First-principles data

compound & space group & system & functional & volume [A^3/atom] & observed \\
\hline
Cu$_2$BaO$_2$ & No. 141 & - & GGA-PBEsol & 16.1 & volume 16.48 Å³/atom (diffraction) \\
Sr$_2$Cs$_2$PAs & No. 99 & -2.25% biaxial strain in the (001) plane & r²SCAN & 39.3 & - \\
Ba$_2$OTe & No. 129 & -3% biaxial strain in the (001) plane & r²SCAN & 30.8 & unstrained Ba2OTe (P4/nmm): volume 31.49 Å³/atom (200 K, diffraction) \\
SnMg3O4 & R-3m & - & r²SCAN & 10.8 & - \\
Pd$_5$Fe$_3$ & No. 65 & no spin & r²SCAN & 13.2 & - \\
Al$_2$Mg$_2$O$_5$ & No. 194 & - & r²SCAN & 10.1 & - \\
Pb$_3$SnMg$_2$Fe$_6$ & No. 44 & at 9 GPa & GGA-PBEsol & 16.6 & - \\
Sc$_8$Si & No. 139 & - & mBEEF & 23.0 & - \\
LiGaO2 & P63/mmc & - & r²SCAN & 10.8 & LiGaO2 (Pna21): volume 10.75 Å³/atom (diffraction) \\
AgPd$_3$Sc$_2$ & No. 99 & +2% biaxial strain in the (001) plane & r²SCAN & 17.6 & - \\
WO$_2$ & No. 160 & - & vdW-DF-cx & 11.4 & WO2 (P21/c): volume 11.09 Å³/atom (diffraction) \\
BiSc$_2$LiO$_6$ & No. 146 & -2.25% biaxial strain in the (0001) plane & r²SCAN+rVV10+SOC & 11.5 & - \\